At the DFT (PBEsol) level, the Al$_3$Th (30$\bar{3}$1) surface (space group No. 194) shows a work function of 3.74 eV.
At the HSE06+D3 level, Cu2BeSnTe4 (space group I-4) shows a calculated minimum direct energy gap of 1.20 eV, a calculated band gap including spin-orbit coupling of 0.67 eV, a density ρ of 6.17 g cm⁻³ and an energy relative to competing phases of -1 meV/atom.
According to r2SCAN meta-GGA, CsI$_3$Sr (space group No. 63) has a calculated band gap of 4.30 eV.
According to r2SCAN meta-GGA, interstitial B in MgAl6O10 (space group Cm) has an excess volume of the cell with one added B atom over the pristine cell of 15.7 Å3 and a change in total magnetization of the cell upon insertion of one B atom of 0.94 Bohr magnetons.
At the r2SCAN meta-GGA level, Ni$_3$Pt$_7$ (space group No. 12) shows a maximum magnetic moment on an individual atom of 1.06 Bohr magnetons, a saturation magnetization of 0.40 T, an absolute value of the spin polarization at E$_F$ of 30 % and a min(E$_{non}$-FM) − E$_{FM}$ of 27 meV per magnetic atom.
At the r2SCAN meta-GGA level, a neutral vacancy on the N sublattice in NY (space group No. 216) (μ_N at the N-rich limit) shows a formation energy E$_f$ of 4.30 eV.
At the r2SCAN meta-GGA level, BCa$_{48}$Ge$_7$O$_{64}$ (space group No. 225) shows a density ρ of 3.48 g cm⁻³, an energy relative to competing phases of 129 meV/atom, a cohesive energy of the solid of 5.53 eV per atom and a DOS(E$_F$) of 0.13 per eV per atom.
According to r2SCAN meta-GGA, the zinc-blende SZn (110) surface has a surface energy γ of 0.55 J m⁻².
According to DD-RSH-CAM, as a correction to r2SCAN+rVV10, the ordered Mg$_{0.2}$Zn$_{0.8}$O (10$\bar{1}$0) surface (space group No. 156) (remark: from the mean of two faces 0.6 eV apart) has a DD-RSH-CAM ionization potential of 7.79 eV and an electron affinity χ calculated with DD-RSH-CAM of 3.40 eV. Experimentally, Mg0.2Zn0.8O (P63mc) has an electron affinity of 3.7 eV (film, UPS and UV-vis Tauc gap).
At the HSE06 hybrid DFT level, CaO$_3$Ti (space group No. 194) shows a calculated band gap of 3.49 eV. Measurements on CaO3Ti (orthorhombic, Pnma) find a band gap of 3.6 eV.
At the r2SCAN meta-GGA level, CaN$_6$Ti$_4$ (space group No. 12) shows a bulk modulus B$_0$ of 175 GPa.
According to r2SCAN+rVV10, TlNiS (space group I41/a) has a formation energy per atom of -0.33 eV per atom.
According to r2SCAN meta-GGA, the perovskite CMgNi$_3$ (111) surface has a surface energy γ of 1.83 J m⁻².
According to r2SCAN meta-GGA, a neutral In vacancy in Dy2Co2In (space group Cmmm) (In-rich) has a formation energy E$_f$ of 2.26 eV.
According to the study of a defect in DD-RSH-CAM (on r2SCAN+rVV10's structures), interstitial Cu in Ge2SeS (space group P21/m) has a depth of the defect donor level below the conduction band edge (DD-RSH-CAM functional) of 0.68 eV, a defect acceptor ionization energy E$_A$ − E$_V$ from DD-RSH-CAM of 0.93 eV and a DD-RSH-CAM energy separation between the deepest defect level and the nearer of the VBM and CBM of 0.68 eV.
According to r2SCAN meta-GGA, S$_2$Y (space group No. 12) has a density ρ of 3.69 g cm⁻³, an energy relative to competing phases of 3 meV/atom and a cohesive energy of the solid of 5.34 eV per atom. As measured, S2Y (phase not stated) has a density of 4.25 g/cm³.
According to r2SCAN+rVV10, LaMgPdSi$_2$ (space group No. 119) has a shear modulus of 66 GPa and a Young's modulus of elasticity of 162 GPa.
According to r2SCAN meta-GGA, InIrZn (space group No. 47) has a density ρ of 10.86 g cm⁻³, an energy relative to competing phases of 9 meV/atom, a cohesive energy of the solid of 3.95 eV per atom and a DOS(E$_F$) of 0.27 per eV per atom.
According to r2SCAN meta-GGA, the Co$_4$FeNi$_7$ (001) surface (space group No. 2) has an adsorption energy E$_{ads}$ of O at the r2SCAN level of -0.23 eV, an adsorption energy E$_{ads}$ of C at the r2SCAN level of 2.45 eV and an E$_{ads}$(C) − E$_{ads}$(O) (r2SCAN) of 2.682 eV.
At the r2SCAN with independent particles and r2SCANh's gap level, Ti16Sn8O47Se (space group Cm) (gap: own, wavelength: 589, thickness: 500) shows a spread of the absorption onset energy E$_{onset}$ between polarisations of 0.58 eV, an absorption coefficient at 589 nm of 0.54 per μm, a maximum theoretical power conversion efficiency (PCE) of a solar absorber layer 500 nm thick of 14.7 % and an ion-clamped dielectric constant within the independent-particle approximation (IPA) of 5.56.
At the r2SCAN+U level, NiO$_6$V$_2$ (space group No. 2) shows a ΔG(*OH) of 2.58 eV, an oxygen evolution overpotential η of 1.35 V, a ΔG_O* − ΔG_OH* of 2.36 eV and an absolute deviation of the OH* → O* reaction free energy from 1.6 eV of 0.76 eV.
At the r2SCAN, against HSE06's band edges level, interstitial H in O$_{11}$Zr$_6$ (space group No. 25) shows a ΔE$_{form}$(H_i, q = +1) at the VBM of -0.95 eV.
At the r2SCAN meta-GGA level, the AlCuZr$_4$ (312) surface (space group No. 97) shows a surface energy γ of 1.84 J m⁻².
At the HSE06+D3 level, CFNSSn (space group No. 62) shows a calculated band gap of 3.58 eV.